Computed values

crystal  symmetry  case  method  remark  result  experiment
AuCu₃Sn₄  #12  (001) biaxial strain, ε = -1.5%  DFT (PBEsol)  -  a 12.31 angstrom; unit-cell edge length b 4.131 angstrom; cell length c 7.258 angstrom; density ρ 9.418 g/cc; avg. NN distance rNN 2.570 angstrom; min. Sn–1NN distance 2.626 angstrom  -
CeAg₂Ge₂  #139  -  AM05  -  magnetic moment 0.15 Bohr magnetons per atom  saturation moment per atom 0.32 μB (in a saturating field, along a, 2 K, SQUID magnetisation at 70 kOe along [100])
Bi2Te3  R-3m  -  HSEsol  -  calculated minimum direct band gap 0.496 eV  smallest direct gap 0.18 eV
TiN  Fm-3m  on the lattice of TiC  DFT (PBE)  without LO-TO splitting  highest Γ-point phonon frequency 441 cm⁻¹  -
Cs₄PdNiSb₄  #12  -  HSE06 hybrid DFT  -  calculated minimum direct band gap 1.415 eV  -
delafossite AgInO₂  -  (101̄0) biaxial strain, ε = -2.4%  HSE06+D4  -  calculated VBM–CBM gap 1.73 eV  unstrained AgInO2 (3-layer polytype, R-3m): band gap 2.05 eV (powder, diffuse reflectance)
LiCu2VO3  Pnnm  -  r2SCAN meta-GGA  -  magnetic moment 0.00 Bohr magnetons per atom  -
GeSi₂O₆  #5  (001) biaxial strain, ε = +3%  DFT (PBE)  -  calculated VBM–CBM gap 4.69 eV  -